Calculated properties

DFT-LDA gives trigonal Ga3Al3PAs5 in P3m1, trigonal a crystallographic density Dx of 4.399 g cm⁻³, an avg. NN distance rNN of 2.414 Å, an a-axis length of 3.958 Å, a length of lattice vector c of 19.36 Å and an avg. NN distance at the Ga site (4 neighbors) of 2.427 Å.

DFT (PBEsol) gives HfZr2GeO8 in Amm2 a calculated minimum direct energy gap of 2.541 eV.

WC gives corundum-type diindium trioxide in R-3c, rhombohedral a volume of 13.0 Å³/atom. As measured, it has a volume of 12.61 Å³/atom (diffraction).

DFT (r2SCAN) gives orthorhombic NbCd in Pmma, orthorhombic an E_f of 0.20 eV per atom.

MACE-MPA-0+D3(BJ) (machine-learned potential) predicts that tetragonal LaScAl2O6 in P4/mmm, tetragonal has a G_VRH of 112.3 GPa, a Young's modulus (Voigt–Reuss–Hill average) of 285.3 GPa, a C11 of 345.0 GPa, a C12 of 146.9 GPa, a C13 of 124.7 GPa and a C33 of 378.3 GPa.

revPBE predicts that cubic K2InBiI6 in Fm-3m, cubic (remark: doubtful: it includes the strain energy of another functional's geometry) has an E_f of -0.98 eV per atom.

hybrid DFT (HSE06) predicts that orthorhombic Pb3SnTi2O9 in Cmmm, orthorhombic has a calculated E_gap of 3.62 eV.

PET-OMat-S (machine-learned potential) predicts that Al3NP2 in P3m1 (on the lattice of Ga3NP2) has a C44 of 43.15 GPa, a Poisson's ratio (Hill) of 0.281, a polycrystalline longitudinal sound velocity of 7.590 km/s, an aggregate shear-wave velocity VS of 4.192 km/s and a Debye temperature ΘD from the average sound velocity of 533.1 K.

PBE+U predicts that orthorhombic Na2PdCrF7 in Imma, orthorhombic has an E_f of -2.60 eV per atom.

SevenNet-0+D3(BJ) (machine-learned potential) predicts that triclinic ordered BeZn0.5Cd1.5O3 in P1, triclinic has a volume of 12.0 Å³/atom.

DFT (PBE) predicts that HfZrSi2O8 in Pm (on the lattice of HfZrTi2O8) has an avg. NN distance rNN of 1.781 Å and an avg. NN distance at the Si site (5 neighbors) of 1.788 Å.

DFT (PBEsol) gives Cs4CdNi3F12 in R-3m (+1.2% biaxial strain in the (0001) plane) a net spin moment of 0.30 μB per atom.

DFT (r2SCAN) gives HfTiGe2Si2 in F222 (+2.4% biaxial strain in the (001) plane, other dimensions held) a near-Fermi-level density of states (DOS, window half-width ≈ 0.2 eV) of 0.337 states/eV per atom, a total energy per atom referenced to zero strain of 15.18 meV atom⁻¹ and a mean in-plane stress (negative in compression) of 5.933 GPa.

DFT (PBE) predicts that HfMoO5 in Pm has a hole conductivity effective mass (directional harmonic mean) of 2.066 m_e.

PW91 predicts that hexagonal Gd2O3 in P-3m1 has a net spin moment of 2.80 μB per atom.

DFT (PBEsol) gives a freestanding sheet of ordered W0.5Mo0.5S2 (+3% in-plane biaxial strain) a valence band maximum below the vacuum level of 5.70 eV.

PBEsol+SOC predicts that BaTiNi2Sb2 in R3m has a near-Fermi-level density of states (DOS, window half-width ≈ 0.2 eV) of 0.429 states/eV per atom.

PET-OMAD-S (machine-learned potential) predicts that a sheet of HfS2 has an in-plane ⟨Y2D⟩ of 70.46 N/m.

DFT (PBEsol) gives Sn4SSe2Te in C2/m (on the lattice of Pb4SSe2Te) an avg. NN distance rNN of 3.016 Å and an avg. NN distance at the Sn site (6 neighbors) of 3.066 Å.

DFT (PBEsol) predicts that orthorhombic Ag5BiS4Cl2 in Amm2, orthorhombic has an E_f of -0.17 eV per atom.

DFT (r2SCAN) predicts that cubic barium metatitanate in Pm-3m, cubic (under uniaxial strain of -2.4% in the [110] direction) has a total energy per atom referenced to zero strain of 7.202 meV atom⁻¹ and a uniaxial stress (tension positive) of -7.639 GPa.

BLYP gives monoclinic PtPdNi2 in C2/m, monoclinic a volume of 14.2 Å³/atom.

WC gives cubic ordered LiTa0.5Nb0.5O3 in Fm-3m, cubic a calculated E_gap of 1.93 eV.

DFT (PBEsol) gives trigonal ordered In0.5Ga0.5Sb in P3m1, trigonal a lowest ω_opt(Γ) (< 0 if imaginary) of 29.41 1/cm.